Calculated properties

## ordered Si1.5Ge1.5N4 (Cc), C(N) (site 4 of 8), 1 out of 16
PBEsol results
calculated gap between filled and empty levels: 0.000 eV

## SnReS4 (P-6m2), Cl(S) (next to 3 Re), 1 out of 16
r2SCAN+rVV10 results
density of states within about 0.4 eV of the Fermi level: 0.416 states/eV per atom

## Föppl-structure LiO(11-20) surface, 7.9-Å-thick slab
rSCAN results
remark: doubtful: it includes the strain energy of another functional's geometry
surface energy: 1.03 J/m2

## LiC12 (P6/mmm)
LDA results
volume: 8.3 Å³/atom

## RbLaS2 (R-3m), Y(La), 1 out of 7
r2SCAN results
lattice constant a: 4.282 Å
lattice constant c: 22.98 Å
mean distance from the doped site to its 6 nearest neighbours: 2.805 Å
change in volume per atom: -1.593 %

## B33 ZrNi(010) surface (Cmcm), 14.8-Å-thick slab
r2SCAN results
density of states within about 0.2 eV of the Fermi level: 0.738 states/eV per atom

## Hf2N2Se (P-3m1), (10-11) surface, 11.2 Å film
PBEsol results
surface energy: 2.18 J/m2

## Pb3SeTe2 (P-3m1), Pb(Te)[0], cell size N_atoms = 24
r2SCAN0 results
remark: doubtful: differences from other cells or methods may come from unequal k-meshes, smearings or other settings
net spin moment of the cell: 2 μB
largest spin moment on one atom: 0.398 μB

## Pd3P, thin (010)-oriented layer, ~7 Å thick, outermost Pd replaced by Au
PBE results
density of states within about 0.2 eV of the Fermi level: 0.382 states/eV per atom

## Ga12Te9SeS2 (P31m)
PBE+D3(BJ) results
energy of formation: -0.36 eV/atom

## In2AlP2Sb (P-3m1), (11-20) surface, 5.7 Å film
r2SCAN results
work function: 4.48 eV

## Sr4HfTiZr2O12 (P4/m)
MACE-MPA-0 (machine-learned potential) results
remark: doubtful: the cell and its end members may not have kept one structure
energy of mixing from Sr2HfZrO6 and Sr2TiZrO6 in the P4/mcc structure: 1.522 meV/atom

## ordered Ga0.5In0.5N (R-3m)
PBE results
calculated band gap: 0.41 eV
measured: Ga0.5In0.5N (alloy, wurtzite, P63mc): band gap 1.75 eV (film, 295 K, optical absorption)

## Pb2SnSe3(11-20) surface (P-3m1), 4.3-Å-thick slab
HSE06 results
calculated band gap: 1.82 eV
measured: Pb2SnSe3 (alloy, Fm-3m): band gap 0.1 eV (film, doped, 2 K, infrared Landau-level magneto-spectroscopy)

## NaFeAs (P4/nmm), H(i)[0], cell size N_atoms = 24
r2SCAN+rVV10 results
density of states within about 0.4 eV of the Fermi level: 0.473 states/eV per atom

## Hf3Zr3N4 (Cm), O substituting for N (site 4 of 4), 12.5% O
PBEsol results
density of states within about 0.4 eV of the Fermi level: 0.458 states/eV per atom

## In2AlPAs2 (Cm)
PBE+D3(BJ) results
remark: doubtful: the result may owe much to the strain of another method's geometry
calculated smallest direct gap: 0.885 eV

## LiAg3Cl4(100) surface (C2/m), 6.4-Å-thick slab
PBEsol results
calculated smallest direct gap: 1.944 eV

## Cu4SO3, 2D sheet
PBE results
calculated band gap: 0.00 eV

## HfSTe, Bi(Te) in a sheet, 8.33% Bi doping
LDA results
density of states within about 0.4 eV of the Fermi level: 0.264 states/eV per atom

## ordered Ge2.5Si0.5N4 (F-43m)
PBEsol results
energy of formation: -0.25 eV/atom

## ordered Ga0.75Al0.25As (Amm2)
PBEsol results
calculated widest gap near the Fermi level: 0.628 eV
calculated gap between filled and empty levels: 0.628 eV
measured: Ga0.75Al0.25As (alloy, F-43m): band gap 1.81 eV (film, 300 K, direct, reflectivity)

## Al6AsNSb4 (P3m1)
PBE results
volume: 25.7 Å³/atom

## ordered Ga0.8Al0.2As (Cm)
r2SCAN results
lattice constant a: 6.945 Å
lattice constant b: 4.011 Å
lattice constant c: 16.51 Å